- cotunnite HfO2 (Pnma): PBEsol E$_{f}$ -3.60 eV atom⁻¹ [measured: HfO2 (phase not stated): formation enthalpy -271.1 kcal/mol (298 K)]
- La3IrAu (Cmcm): HISS N(E) within ~0.4 eV of E$_{F}$ 0.701 states/eV per atom
- Cd$_{2}$Hg$_{2}$SiGeSe$_{8}$ (#5): HSE06 E$_{f}$ -0.48 eV atom⁻¹
- SrZnO$_{2}$ (#62): HSE03 calculated minimum direct band gap 3.616 eV [measured: SrZnO2 (Pnma): band gap 3.95 eV (nanostructure, optical absorption edge)]
- MgSc$_{2}$Pt$_{2}$ (#127), (100) surface, film 7.5 angstroms in thickness: PBEsol E$_{surf}$ 1.63 J/m^2
- Sb2SeTe2 (P-1): rev-vdW-DF2 atomic volume 30.8 Å³/atom [measured: Sb2SeTe2 (R-3m): volume 30.32 Å³/atom (302 K, diffraction)]
- ZrPd$_{3}$Ge$_{2}$ (#26), Na$_{Zr}$, 1-in-4 replacement: r²SCAN unit cell dimension a 3.688 angstrom, b-axis lattice constant 7.889 angstrom, c 6.767 angstrom, average bond length at the dopant site (13 nearest neighbors) 2.981 angstrom, relative change in volume per atom -0.400 %
- Ga$_{7}$AlSe$_{7}$S (#156), Si$_{Ga}$ (site 4 of 7), 1-in-21 replacement: LDA calculated energy of the lowest unoccupied state relative to the highest occupied state 0.000 eV
- Mo$_{3}$PtSe$_{3}$STe$_{4}$ (#8): HSE06 calculated E$_{gap}$ 0.00 eV
- SrAgBiSe3 (P21/m), neutral Bi vacancy, 24-atom cell, from the pure elements: optB86b-vdW (remark: doubtful: it includes the strain energy of another functional's geometry) defect formation enthalpy ΔH$_{f}$ 3.37 eV
- Ga$_{4}$N$_{3}$P (#160), (11$\bar{2}$0) surface, film 6.7 angstroms in thickness: PBEsol ionization energy 5.21 eV
- La$_{2}$TiRh$_{4}$Si$_{3}$ (#21), Ge$_{Si}$ (5-fold site), 1-in-9 replacement: HSE06 N(E) within ~0.4 eV of E$_{F}$ 0.475 states/eV per atom
- RbCdInIBr$_{5}$ (#1): PBEsol effective mass of electrons 0.51 m_0
- La2BiTe (I41/amd), (110) surface, 9.2 Å film: LDA WF 3.41 eV
- MgAg$_{2}$GeO$_{4}$ (#82), Au$_{Mg}$, 1-in-4 replacement: HSE06 calculated energy of the lowest unoccupied state relative to the highest occupied state 1.119 eV, cell spin magnetic moment 1 Bohr magnetons, largest local spin magnetic moment μ$_{spin}$ 0.346 Bohr magnetons
- CdAt$_{2}$ (#166): r2SCAN+D3(BJ) m$_{h}$* (harmonic average over directions) 0.680 m_0
- VGeSb (P4/nmm), (100) surface, 5.4 Å film: HSE06 magnetization M 0.47 Bohr magnetons per atom
- TiNbTa$_{8}$Mo$_{2}$ (#2): BLYP N(E) within ~0.4 eV of E$_{F}$ 1.138 states/eV per atom
- Y$_{4}$HfRh$_{5}$ (#123), (110) surface, film 4.7 angstroms in thickness: r²SCAN WF 3.39 eV
- Cd$_{4}$Hg$_{3}$Te$_{7}$ (#5): LDA calculated energy of the lowest unoccupied state relative to the highest occupied state 0.000 eV
- Ta$_{3}$NbMo$_{2}$ (#123), (110) surface, film 6.8 angstroms in thickness: r2SCAN+SOC (remark: doubtful) N(E) within ~0.2 eV of E$_{F}$ 0.990 states/eV per atom
- Fe$_{3}$Co$_{2}$Pd (#123), (101) surface, film 10.4 angstroms in thickness: r2SCAN+rVV10 WF 4.39 eV
- MgIrCuAl (F-43m), neutral Ir-on-Cu antisite, 32-atom cell: r²SCAN average outward relaxation of the first-neighbor shell around the defect -0.011 angstrom, max. displacement of host atoms 0.039 angstrom
- CoAuSn$_{4}$ (#123), (101) surface, film 14.8 angstroms in thickness: HSE06 (remark: doubtful: it includes the strain energy of another functional's geometry) E$_{surf}$ 0.51 J/m^2